r2SCAN+rVV10 predicts that monoclinic zirconium molybdate [C2/c] has an atomic volume of 13 Å³/atom. In experiments on it, the volume is 13.00 Å³/atom (diffraction). r²SCAN gives Mg2CoZn2Hg [C2/m] an atomic volume of 16 Å³/atom. r²SCAN gives GaFe2MoN [P4/mmm] an atomic volume of 12 Å³/atom. SevenNet-0 (machine-learned potential) gives β-molybdenum digermanide [I4/mmm] (uniaxial strain ∥ [001]: +0.8%) an atomic volume of 15 Å³/atom. Experimentally, unstrained MoGe2 (Pnma) has a volume of 15.65 Å³/atom (diffraction). MACE-MPA-0 (machine-learned potential) gives CoPdPt2Ni4Ge2Si2 [I4mm] an atomic volume of 13 Å³/atom. SevenNet-0 (machine-learned potential) gives B2 RuZr [Pm-3m] an atomic volume of 18 Å³/atom. When it is measured, the volume is 17.16 Å³/atom (diffraction). HSE06 gives RuW2Ta2 [C2/m] an atomic volume of 16 Å³/atom. HSE06 gives BaLa2Se3 [P-3m1] an atomic volume of 30 Å³/atom. LDA gives Al2GaN3 [I-4m2] (-2% biaxial strain parallel to (001)) an atomic volume of 10 Å³/atom. r²SCAN gives SrZnC2O6 [R-3] an atomic volume of 12 Å³/atom. AM05 gives Ag3Au [I4/mmm] an atomic volume of 17 Å³/atom. MACE-MPA-0 (machine-learned potential) gives Ir2FeTa [I-4m2] (remark: not the ground state) an atomic volume of 15 Å³/atom. HSE06 predicts that WLaBaKO6 [F-43m] has an atomic volume of 16 Å³/atom. r²SCAN gives Ba6ZrO8 [Fm-3m] an atomic volume of 21 Å³/atom. r²SCAN gives TiLa2SnO6 [P21/c] an atomic volume of 14 Å³/atom. HSE03 predicts that FePb2O2F2 [I4/mmm] has an atomic volume of 16 Å³/atom. HSE06 predicts that V2TaSiC4 [P3m1] (-1% biaxial strain parallel to (10-10)) has an atomic volume of 11 Å³/atom. PET-MAD-S 1.6 (machine-learned potential) gives aluminum antimonide an atomic volume of 30 Å³/atom. Experiment gives AlSb (F-43m) a volume of 28.86 Å³/atom (diffraction). rMS-RPBEl gives ZnY3 [P4/mmm] an atomic volume of 29 Å³/atom. PBEsol predicts that beryllium telluride [P42/mnm] has an atomic volume of 23 Å³/atom. r²SCAN gives ordered Sc0.75Ga0.25N [C2/m] an atomic volume of 11 Å³/atom. r²SCAN predicts that Fr6Se2IBr [P-6m2] has an atomic volume of 59 Å³/atom. r²SCAN predicts that SnTiZn2O6 [R3] has an atomic volume of 11 Å³/atom. optB86b-vdW gives BeCN2 [I-4m2] (+1.5% biaxial strain in the (001) plane) an atomic volume of 10 Å³/atom.